Compound & Symmetry & Case & Functional & Remark & Result & measured \\
\hline
trigonal Ti$_2$SiWC$_4$ & P3m1 & - & MACE-MPA-0 (machine-learned potential) & - & volume 12.4 Å³/atom & - \\
Pt2Sn & P63/mmc & - & r²SCAN & - & density 16.50 g/cm³; mean distance to the nearest neighbour 2.703 Å; lattice constant a 4.557 Å; lattice constant c 5.694 Å; mean distance from the Sn site to its 11 nearest neighbours 2.867 Å & - \\
tetragonal Au$_2$Ag$_2$Ga & P4/mbm & - & SG4 & - & density of states within about 0.2 eV of the Fermi level 0.320 states/eV per atom; energy relative to the C2/c structure 96.47 meV/atom & - \\
monoclinic CuNCO & Pm & - & rev-vdW-DF2 & without LO-TO splitting & highest zone-center phonon frequency 2113 cm-1 & - \\
MoAl5 & R-3c & - & AM05 & doubtful: it includes the strain energy of another functional's geometry & energy relative to the P321 structure 2.20 meV/atom & - \\
monoclinic SnSeTe & C2/m & under biaxial strain of -1% in the (100) plane & HSE & doubtful: the average over energy may be far from the value at the Fermi level itself, and can even change the other way & density of states within about 0.2 eV of the Fermi level 0.274 states/eV per atom & - \\
orthorhombic SnBr$_2$ & Pnma & - & PET-MAD-S 1.6 (machine-learned potential) & doubtful: it includes the strain energy of another functional's geometry & formation energy -0.95 eV/atom & formation enthalpy -266.3 kJ/mol (298 K) \\
orthorhombic Mg$_8$SeTe$_7$ & Fmm2 & under biaxial strain of -0.75% in the (100) plane & r2SCAN+D3(BJ) & - & hole mass (harmonic mean over directions) 0.495 m_e & - \\
triclinic K$_2$SnHfSe$_4$ & P-1 & - & r²SCAN & - & volume 27.7 Å³/atom & - \\
trigonal Nb$_4$W$_5$ & P-3m1 & - & HSE & - & volume 16.6 Å³/atom & - \\
ZrSiO4 & I41/amd & - & HSE & - & computed smallest direct gap 6.811 eV; shear modulus (Hill average) 107.9 GPa; Young's modulus (Hill average) 279.7 GPa; elastic constant C11 420.2 GPa; elastic constant C12 66.32 GPa; elastic constant C13 155.9 GPa & shear modulus 98.5 GPa (zircon, 293 K, resonant ultrasound spectroscopy), Young's modulus 206 GPa (zircon), C11 423 GPa (zircon), C12 70.3 GPa (zircon), C13 149.5 GPa (zircon, single crystal) \\
MnCoSn2 & P6/mmm & spins 120° order & GGA-PBEsol & - & mean distance to the nearest neighbour 2.599 Å & - \\
monoclinic CaN$_6$ & P2$_1$/m & - & PBEsol+D3 & - & volume 12.6 Å³/atom & - \\
Ga5H9 & I4mm & - & TASK & - & median energy of the optical transitions 7.004 eV & - \\
tetragonal Hg$_4$S$_2$SeTe & P-4m2 & - & PBEsol+D3(BJ) & doubtful: it includes the strain energy of another functional's geometry & formation energy -0.12 eV/atom & - \\
SiSn & Pm-3m & - & WC & - & computed band gap 0.00 eV & - \\
Co7Sn & Fm-3m & - & MACE-MPA-0 (machine-learned potential) & - & volume 12.0 Å³/atom & - \\
tetragonal GdPt$_3$Ge & P4mm & with the lattice vectors of ScPt$_3$Ge & OFR2 & - & net magnetic moment 1.40 μB/atom & - \\
orthorhombic YInS$_3$ & Cmc2$_1$ & - & r2SCAN+D3(BJ) & - & hole mass (harmonic mean over directions) 0.643 m_e; median energy of the optical transitions 6.127 eV & - \\
trigonal SiSe$_2$ & P-3m1 & - & r2SCAN+D3(BJ) & - & median energy of the optical transitions 5.488 eV & - \\
orthorhombic Sc$_8$Mn$_3$SnN$_2$ & Amm2 & - & GGA-PBEsol & - & volume 18.7 Å³/atom & - \\
cubic LiMgPdPb & F-43m & - & MACE-MPA-0 (machine-learned potential) & - & bulk modulus 56 GPa & - \\
monoclinic Li$_2$NiBr$_5$ & Cm & - & r2SCANh & doubtful & computed band gap 0.69 eV & - \\
rhombohedral La$_2$NiAlO$_6$ & R-3 & antiferromagnetic order between adjacent (0001) planes & GGA-PBEsol & - & computed band gap 0.00 eV & - \\
RbAlSe2O8 & P-3m1 & - & r²SCAN & - & mean electron effective mass 0.50 m_e & - \\
hexagonal CrGe$_2$ & P6$_2$22 & with the lattice vectors of CrSi$_2$ & PBEsol+DMFT & - & computed band gap 0.00 eV & - \\
fcc Ar & - & - & SCAN & - & mean electron effective mass 0.60 m_e & electron mass 0.45 m_e (solid, from Wannier series of methyl iodide impurity, impurity absorption spectra) \\
tetragonal AgAlSiO$_4$ & I-4 & - & GGA-PBEsol & - & bulk modulus 86 GPa & - \\
orthorhombic Pt$_6$Ag$_2$Zn & Fmmm & under biaxial strain of +2.4% in the (001) plane & r²SCAN & - & lattice constant a 4.000 Å; lattice constant b 12.06 Å; lattice constant c 11.68 Å; density 17.12 g/cm³; mean distance to the nearest neighbour 2.762 Å; shortest distance from Ag to its first shell of neighbours 2.776 Å & - \\
FeTa2TeS5 & Cm & - & r2SCAN+rVV10 & - & net magnetic moment 0.26 μB/atom & - \\
trigonal W$_2$MoO$_6$ & P-31m & - & MS-PBEl & - & density of states within about 0.2 eV of the Fermi level 0.420 states/eV per atom & - \\
monoclinic Sr$_2$ZnO$_2$Cl$_2$ & C2/m & - & DD-r2SCANH & - & computed band gap 6.81 eV & Sr2ZnO2Cl2 (I4/mmm): band gap 3.66 eV (powder, 295 K, diffuse reflectance) \\